Task: estimate the r2SCAN result for a (0001)-oriented hexagonal MoIr3 surface (P63/mmc).
Answer: r²SCAN adsorption energy of H2O -0.89 eV, r²SCAN adsorption energy of NH3 -1.36 eV and r²SCAN relative adsorption energy ΔΔE_ads(H2O − NH3) 0.479 eV

Task: estimate the the study of a defect (r2SCAN, against HSE06's band edges) result for the Li interstitial (Li_i) in hexagonal Ca3SbBO3 (P63/mmc).
Answer: ΔHf of the defect at EF = E_VBM + Eg/2 in its most favorable growth limit 1.09 eV and midgap interstitial formation energy E_form relative to the elemental phase 0.45 eV

Task: estimate the r2SCAN+U result for K2V3O8 (P-1).
Answer: E_form -2.40 eV atom⁻¹

Task: estimate the r2SCAN result for the (001) surface of Bi2O2Te (I4/mmm).
Answer: specific surface energy 0.44 J/m²

Q: What does GW (G0W0 from r2SCAN) give for monoclinic Sn4Se3S (Pm) (start: r²SCAN)?
A: The theoretical bandgap energy is 1.35 eV.
Measurements on Sn4Se3S (alloy, Pnma) find a band gap of 0.94 eV (300 K).

Task: estimate the r2SCAN result for Sc5Ge2Sb2 (Cmce).
Answer: volumetric mass density 5.15 g/cc, energy above the lowest-energy combination of other phases -18 meV atom⁻¹, cohesion energy 4.69 eV atom⁻¹ and density of states at the Fermi energy 0.76 per eV per atom

Task: estimate the r2SCAN result for Sc5Se6 (C2/m) (no spin).
Answer: volumetric mass density 4.82 g/cc, cohesion energy 5.13 eV atom⁻¹ and density of states at the Fermi energy 0.38 per eV per atom

Q: What does r2SCAN give for orthorhombic SrY15Si16 (Cmm2)?
A: The net spin moment is 0.00 Bohr magnetons per atom.

Q: What does r2SCAN give for orthorhombic ZnGa2GeN4 (Pmn21)?
A: The ε∞ (r2SCAN) is 5.49.

Task: estimate the r2SCAN result for the (30-2) surface of Sc2Zr3Ge4 (P21/c).
Answer: specific surface energy 1.59 J/m²

Task: estimate the r2SCAN result for monoclinic CuPdTe4 (P2/m).
Answer: net spin moment 0.00 Bohr magnetons per atom

Task: estimate the r2SCAN+rVV10 result for PbCuF6 (P-1) (face: (1 1 1)).
Answer: surface energy of the most stable (111) termination 0.41 J/m²

Task: estimate the r2SCAN result for Sc8WIn23 (P4/mmm).
Answer: net spin moment 0.00 Bohr magnetons per atom

Task: estimate the r2SCAN result for ThRu2P2 (Pnma).
Answer: rigidity modulus 117 GPa and E-modulus 293 GPa

Q: What does HSE06 give for trigonal BaY6Si3B6O24F2 (P3m1)?
A: The net spin moment is 0.00 Bohr magnetons per atom.

Q: What does r2SCAN give for a (130)-oriented orthorhombic HfTi4N6 surface (Cmcm)?
A: The work function φ is 3.14 eV.

Q: What does r2SCAN+rVV10 give for RbYSe2 (R-3m)?
A: The volumetric mass density is 4.57 g/cc, the energy above the lowest-energy combination of other phases is -172 meV atom⁻¹ and the cohesion energy is 4.69 eV atom⁻¹.

Q: What does r2SCAN give for monoclinic BiAl(BO3)2 (C2)?
A: The volumetric mass density is 4.35 g/cc, the energy above the lowest-energy combination of other phases is 25 meV atom⁻¹ and the cohesion energy is 5.96 eV atom⁻¹.

Q: What does r2SCAN give for trigonal CaBi2O6 (P-31m)?
A: The E_form is -1.48 eV atom⁻¹.

Task: estimate the HSE06 result for Cu3Mo2O9 (P-1).
Answer: maximum magnetic moment on an individual atom 0.75 Bohr magnetons, saturation magnetization 0.00 T and energy by which FM order is favored over the best competing order -3 meV per magnetic atom
In experiments on Cu3Mo2O9 (monoclinic P2_1/m, P21/m), the ordered moment is 0.57 μB (for Cu, 1.6 K, neutron powder diffraction).

Q: What does r2SCAN give for orthorhombic Sr4Pt (Cmce)?
A: The volume per atom is 46.0 Å^3/atom.

Q: What does r2SCAN+rVV10 give for the (310) surface of Y5AuTe4 (I4/m)?
A: The specific surface energy is 0.75 J/m².

Task: estimate the RPBE result for the (001) surface of BaNb7O9 (P4/mmm) (remark: on the BaO side of (001), with the saddle 0.54 eV below the gas).
Answer: dissociative adsorption barrier of gas-phase H2O (RPBE) 0.00 eV

Q: What does r2SCAN give for W5Re (Cmmm)?
A: The bulk modulus B is 331 GPa.

Task: estimate the HSE06 result for Cu2HgSiS4 (Pmn21).
Answer: theoretical Eg (direct) 1.69 eV, theoretical Eg^SOC 1.69 eV, volumetric mass density 5.14 g/cc and energy above the lowest-energy combination of other phases -30 meV atom⁻¹
In the lab, it shows a density of 5.2271 g/cm³ (orthorhombic, X-ray density).

Q: What does r2SCAN give for Cu5Nb24S40 (Cm)?
A: The bulk modulus B is 77 GPa.

Q: What does r2SCAN+rVV10 give for hexagonal Pd2SnTe (P-6m2)?
A: The net spin moment is 0.00 Bohr magnetons per atom.

Task: estimate the r2SCAN+rVV10 result for a neutral Ag vacancy (V_Ag) in tetragonal AgIn2AsTe2 (I-4m2) (at the Ag-rich extreme).
Answer: defect formation enthalpy ΔHf 0.28 eV

Task: estimate the r2SCANh result for tetragonal LuIn23Al8P32 (P-42m).
Answer: theoretical bandgap energy 2.27 eV

Q: What does r2SCAN give for a (211)-oriented cubic Mg4Al6O12Te surface (I-43m) (remark: may be polar)?
A: The specific surface energy is 1.86 J/m².

Q: What does r2SCAN+D4 give for orthorhombic Th2CI3 (Pbcn) (remark: the magnetic order is undecided)?
A: The maximum magnetic moment on an individual atom is 0.09 Bohr magnetons and the saturation magnetization is 0.05 T.

Q: What does r2SCAN give for cubic SrVO3 (Pm-3m)?
A: The rigidity modulus is 114 GPa and the E-modulus is 287 GPa.
In experiments on it, the shear modulus is 90 GPa and the Young's modulus is 224 GPa.